Crystal	Space group	experiment	Method	net magnetic moment μ [μB per atom]
MnPd5	Cmmm	-	LDA	0.79
Cu4Co4Pt2MnNi	I4/mmm	-	PBEsol+SOC	0.96
AgFe₄Pd₆Zn	I4/mmm	-	PBEsol	1.12
FeSi-type MnSi	-	saturation moment per atom = 0.2 μB (magnetization measurement)	HISS	1.53
FeNi₄	I4/m	Fe0.2Ni0.8 (alloy, Fm-3m): saturation moment per atom = 1.06 μB (magnetization below 5 K)	HSE06	1.29
AuBi₃Fe	P2₁/m	-	HSE06	0.53
InV₃	Pm3̄n	-	PBEsol	0.08
GdCo3B2	P6/mmm	saturation moment per atom = 1.07 μB	r²SCAN	1.33